DFT results

r2SCAN+SOC gives NbRuCu (I4mm) an average volume per atom of 15 A^3/atom.

DFT-HSE06 gives Ti2TaAl3 (Cmmm) an average volume per atom of 16 A^3/atom.

PET-OMAD-S (machine-learned potential) predicts that CaIn2Se4 (I422) has an average volume per atom of 27 A^3/atom.

r2SCAN-L gives Ti4AlO2S (P-6m2) an average volume per atom of 12 A^3/atom.

r2SCAN+SOC gives Na2HgF5 (P4/mmm) an average volume per atom of 18 A^3/atom.

DFT-r2SCAN predicts that CrCu3Se4 (P-43m) has an average volume per atom of 22 A^3/atom.

r2SCAN+D3(BJ) gives GaAlBAs3 (P3m1) an average volume per atom of 20 A^3/atom.

DFT-PBEsol predicts that Al3P2As (Imm2) (at 3 GPa) has an average volume per atom of 21 A^3/atom.

DFT-PBEsol predicts that BaSrAg4Ge2Si2 (Amm2) (under biaxial strain of +3% in the (001) plane) has an average volume per atom of 22 A^3/atom.

DFT-PBEsol predicts that NiSn (P6_3/mmc) (-0.75% [0001] uniaxial strain) has an average volume per atom of 17 A^3/atom. Measurements on unstrained NiSn (P63/mmc) find a volume of 18.18 Å³/atom (diffraction).

DFT-r2SCAN predicts that V4IrAu (P4/mmm) has an average volume per atom of 14 A^3/atom.

r2SCAN+rVV10 predicts that Nb6Cr (C2/m) has an average volume per atom of 17 A^3/atom.